DFT results

monoclinic disodium trithiocarbonate (Na2CS3) (C2/c, no. 15), neutral C monovacancy, supercell of 36 atoms; r2SCAN+D4; calculated widest gap near the Fermi level 1.297 eV; calculated gap between filled and empty levels 1.297 eV
tetragonal Cu2CdO4 (I4_1/a, no. 88); PBEsol+D3(BJ); calculated widest gap near the Fermi level 0.300 eV; calculated gap between filled and empty levels 0.300 eV
tetragonal iron trigallide (FeGa3) (P4_2/mnm, no. 136), Os replacing Fe, 1 out of 8; HSE06; calculated widest gap near the Fermi level 0.899 eV; calculated gap between filled and empty levels 0.899 eV
trigonal CdZn7S6Te2 (P3m1, no. 156), neutral Zn self-interstitial, supercell of 48 atoms; HSE03; calculated widest gap near the Fermi level 0.828 eV; calculated gap between filled and empty levels 0.828 eV
double perovskite Sr2CoNbO6 (Fm-3m, no. 225); AM05; calculated widest gap near the Fermi level 0.406 eV; calculated gap between filled and empty levels 0.406 eV
sphalerite zinc telluride, P replacing Zn, 1 out of 16; B1WC; calculated widest gap near the Fermi level 1.045 eV; net spin moment of the cell 1 μB; largest spin moment on one atom 0.227 μB [experimental value: undoped ZnTe (F-43m): band gap 2.26 eV]
orthorhombic RbBaBr3 (Pmmn, no. 59); HSE06; calculated widest gap near the Fermi level 5.284 eV; calculated gap between filled and empty levels 5.284 eV
Ba2H3Br (P-3m1), Cl substituting for Br, 1 in 9; HSE06; calculated widest gap near the Fermi level 3.140 eV; calculated gap between filled and empty levels 3.140 eV